Computed values

[r²SCAN] tetragonal Y2MgCu2 (P4/mbm, #127): V/N = 21.6 Å³ per atom; vs experiment: volume 21.76 Å³/atom (diffraction)
[r²SCAN] Hf2ZnGaGe2 (Immm): total magnetic moment per atom = 0.00 μB per atom
[rev-vdW-DF2] orthorhombic ordered W0.5Mo0.5S2 (Pmma, #51): E_f = -0.93 eV atom⁻¹
[r²SCAN] trigonal Li2HfN2 (P-3m1, #164): theoretical density = 7.41 g/cc, E_hull (compound itself excluded from the hull) = -111 meV atom⁻¹, energy of cohesion = 5.18 eV atom⁻¹
[r2SCAN+U] monoclinic BiMg2V3O12 (C2/c, #15): V/N = 12.8 Å³ per atom
[r2SCAN+U] monoclinic Cu2NiTiO4 (P2/c, #13), (0 0 1)-oriented surface, on: cation: adsorption energy of H2O at a cation site = -0.89 eV, adsorption energy of NH3 at a cation site = -0.99 eV, E_ads(H2O) − E_ads(NH3) on a metal or metalloid ion = 0.10 eV
[r2SCAN+D4] monoclinic ZrBi3 (P2_1/m, #11): total magnetic moment per atom = 0.00 μB per atom
[r²SCAN] CsCl-type RhIn (Pm-3m), (110) surface: surface energy γ = 1.18 J m⁻²
[r2SCAN+rVV10] tetragonal KSe2 (I4/mcm, #140): theoretical density = 3.60 g/cc, E_hull (compound itself excluded from the hull) = 119 meV atom⁻¹, energy of cohesion = 2.79 eV atom⁻¹, DOS(E_F) = 1.10 per eV per atom
[r²SCAN] hexagonal HfWC2 (P6_3/mmc, #194): V/N = 11.2 Å³ per atom
[HSE06 with spin-orbit coupling] monoclinic ordered Ga0.2Al0.8P (P2_1, #4): calculated VBM–CBM gap = 2.50 eV
[the study of a defect (r2SCAN, against HSE06's band edges)] cubic silicon(IV) sulfide (Pn-3m, #224), Si-site B: formation energy of the dopant with the Fermi level at midgap = 0.93 eV